CdS2TeZn2 (P3m1, #156), neutral missing S atom (next to 1 Cd and 3 Zn), 24-atom cell, from the pure elements by r²SCAN+D4 → formation energy 3.5 eV
W6Mo (I4/mmm), (001) surface, 11.0 Å film by SevenNet-l3i5 (machine-learned potential) → surface energy 5.9 J/m2
Ga2SeTe (P63mc, #186), 2D sheet, 1 layer by HSE06+D3 → calculated smallest direct gap 2.086 eV, hole mass (harmonic mean over directions) 0.201 m_e; vs measured: GaTe0.5Se0.5 (alloy, monoclinic, C2/m): band gap 1.8 eV (nanostructure, photoluminescence)
SeZr2 (P63/mmc, #194) by DFT-PBEsol → density of states within about 0.4 eV of the Fermi level 0.598 states/eV per atom
FePd3 (I4/mmm, #139), (100) slab, 5.8 Å film by BLYP → work function 4.3 eV
As2Ga5N2P (R3m, #160), (11-20) slab, 3.6 Å film by HSEsol → calculated band gap 2.8 eV
YCu3Al2 (Cmcm), La substituting for Y, 1 in 4 by vdW-DF2 → density of states within about 0.4 eV of the Fermi level 0.439 states/eV per atom
La6PS5 (C2/m, #12), (010) slab, 18.6 Å film by r²SCAN+SOC (remark: doubtful: it includes the strain energy of another functional's geometry) → surface energy 1.0 J/m2
MoNb2S5Se (Cm, #8) by rev-vdW-DF2 (remark: doubtful: it includes the strain energy of another functional's geometry) → formation energy -1.1 eV/atom
Cr2O3 (Immm, #71) by sX-LDA (remark: not the ground state) → largest spin moment on one atom 3.113 μB; vs measured: Cr2O3 (R-3c): ordered moment 2.48 μB (for Cr, by spherical neutron polarimetry)
OSe7Zr5 (R3m, #160) by MACE-MPA-0 (machine-learned potential) → transverse speed of sound in a polycrystal 2.416 km/s, elastic Debye temperature 278.7 K
kesterite Cu2GeS4Zn by r²SCAN-L → calculated widest gap near the Fermi level 0.838 eV, calculated gap between filled and empty levels 0.838 eV; vs measured: band gap 2.07 eV (300 K, optical transmission)
Cs4FeO3 (P-1, #2), neutral O interstitial, 32-atom cell by DFT-PBEsol → calculated widest gap near the Fermi level 0.317 eV, calculated gap between filled and empty levels 0.155 eV
half-Heusler HfPbPt (F-43m, #216), (110) slab, 11.3 Å film by DFT-r2SCAN → calculated band gap 0.0 eV
Ni4Pd (I4/m, #87), (110) slab, 4.0 Å film by DFT-r2SCAN → mean distance to the nearest neighbour 2.372 Å, distance between the film's outermost nuclei 2.845 Å, shortest distance between two atoms 2.341 Å
Ge3SiC (Cm) by optB88-vdW → calculated band gap 0.0 eV
BaCaSi (Pnma, #62), (010) slab, 7.5 Å film by DFT-r2SCAN → mean distance to the nearest neighbour 3.036 Å, distance between the film's outermost nuclei 6.165 Å, shortest distance between two atoms 2.878 Å
AuFe2Hf5 (I4/mcm, #140), Nb-on-Hf substitution (14-fold site), 1 in 20 by r²SCAN+SOC (remark: doubtful: it includes the strain energy of another functional's geometry) → substitution energy 0.6 eV
Cl6Na2Pd, neutral antisite Na on the Pd sublattice in a sheet, 36-atom cell by HSEsol → calculated widest gap near the Fermi level 1.948 eV, calculated gap between filled and empty levels 0.150 eV, net spin moment of the cell 3 μB, largest spin moment on one atom 0.453 μB
BaO4Sn3 (P-62c, #190) by DFT-PBEsol → bulk modulus 41 GPa
AuB2CuS4 (P1, #1) by DFT-PBEsol → hole mass (harmonic mean over directions) 1.369 m_e, shear modulus (Hill average) 37.72 GPa, Young's modulus (Hill average) 95.82 GPa, highest zone-centre vibration of the computed cell 857.0 cm⁻¹, energy of mixing from CuBS2 and AuBS2 in the P21 structure 10.00 meV/atom, Poisson's ratio (Hill average) 0.270
Al2AsSb (R-3m, #166), neutral missing Al atom, 28-atom cell by DFT-PBEsol → density of states within about 0.4 eV of the Fermi level 0.353 states/eV per atom
Cd5SSeTe3 (Cm, #8), (010) slab, 8.9 Å film by DFT-r2SCAN → ionization energy 5.8 eV
CN5Nb4Ta2 (P-6m2, #187), neutral missing C atom, 48-atom cell by DFT-PBEsol → density of states within about 0.4 eV of the Fermi level 0.243 states/eV per atom